First-principles data

* TaZnNdCaO6 [F-43m, No. 216]: PBE largest spin moment on one atom 2.975 μB
* TiZrBa2O6 [P4/mmm, No. 123], +2% (001) biaxial strain, out-of-plane dimension fixed: PBE mean in-plane stress, positive in tension 6.676 GPa
* ZrSiTe [P4/nmm]: PBE+D3(BJ) volume 21 Å³ per atom [measured: volume 21.66 Å³/atom (295 K, diffraction)]
* NaAg3Li4S4 [P-43m]: PBE energy of formation -0.8 eV per atom
* AlScCu2O4 [P-3m1, No. 164]: SevenNet-l3i5 (machine-learned potential) elastic constant C44 25.36 GPa
* InAlTe3 [P63/mmc]: PBEsol lowest optical phonon at the zone centre (negative if imaginary) -85.43 cm⁻¹
* arsenic (As), sheet, uniaxial strain of +2% in the sheet plane, transverse to the shortest primitive vector: LDA electron affinity 4.1 eV
* Al2LaBO6 [R32, No. 155]: PBEsol energy of formation -2.7 eV per atom
* bismuth scandate (BiScO3) [R-3c, No. 167]: revTPSS calculated smallest direct gap 2.127 eV
* B11 CuTi, biaxial ε∥ = +1.5%, (110) plane: PET-OMat-S (machine-learned potential) volume 15 Å³ per atom [measured: unstrained CuTi (P4/nmm): volume 14.22 Å³/atom (diffraction)]
* Ge3Si3N8 [C2, No. 5]: PBE+D3(BJ) (remark: doubtful) hole mass (harmonic mean over directions) 1.495 m_e
* antifluorite potassium telluride: PBE lattice constant a 8.240 Å, density 2.443 g/cm³, mean distance to the nearest neighbour 3.568 Å, shortest distance from Te to its first shell of neighbours 3.568 Å, longest distance from Te to its first shell of neighbours 3.568 Å [measured: a = 8.15 Å (fluorite, X-ray diffraction), density 2.52 g/cm³ (fluorite, pycnometric)]
* Al2GaBSb4 [Pm, No. 6]: MACE-MPA-0+D3(BJ) (machine-learned potential) volume 26 Å³ per atom
* VNb3C2 [P3m1, No. 156], under +4.5% shear between [1-100] and [11-20]: PBEsol energy relative to the unstrained cell 11.35 meV/atom, shear stress 6.158 GPa
* HgZnS2 [P-4m2, No. 115], at the lattice parameters of CdHgS2: GW (G0W0@PBE) calculated smallest direct gap 0.774 eV
* LiCuPbN2 [P-4m2], at 12 GPa: PBEsol lattice constant a 3.649 Å, lattice constant c 4.365 Å, density 8.735 g/cm³, mean distance to the nearest neighbour 2.108 Å, shortest distance from Li to its first shell of neighbours 2.183 Å, longest distance from Li to its first shell of neighbours 2.211 Å
* bismuth(III) telluride (Bi2Te3) [R-3m, No. 166], -2.25% (0001) biaxial strain, out-of-plane dimension fixed: PBE+D3(BJ) (remark: doubtful: the gap is so narrow that the bands may be inverted) hole mass (harmonic mean over directions) 0.039 m_e [measured: unstrained Bi2Te3 (R-3m): hole mass 0.21 m_e (300 K)]
* ZnCoO2 [Cm, No. 8]: PBE density of states within about 0.4 eV of the Fermi level 0.282 states/eV per atom, largest spin moment on one atom 2.394 μB
* SiTi [Fm-3m, No. 225], biaxial ε∥ = -0.5%, (001) plane: r²SCAN calculated band gap 0.0 eV [measured: unstrained SiTi (Pnma): band gap 0 eV (metallic, no gap)]
* zinc-blende CdSe [F-43m], +1% uniaxial strain along [110]: LDA calculated smallest direct gap 0.331 eV [measured: unstrained CdSe (zincblende, F-43m): band gap 1.7 eV (300 K)]
* lead difluoride (PbF2) [Fm-3m, No. 225], under +3% shear between [110] and [001]: PBE static permittivity 36 [measured: unstrained PbF2 (cubic, Fm-3m): static permittivity 29.3 (temperature doubtful, printed as about 20 K)]
* TiCsOSe [Pmm2, No. 25]: SevenNet-0 (machine-learned potential) (remark: without LO-TO splitting) top optical phonon 412 cm⁻¹
* HgTe [P63mc]: PBEsol volume 35 Å³ per atom [measured: HgTe (F-43m): volume 33.50 Å³/atom (diffraction)]
* Si3C5, sheet, biaxial in-plane strain ε = -0.8%: HSE06@PBE (remark: doubtful) electron affinity 3.9 eV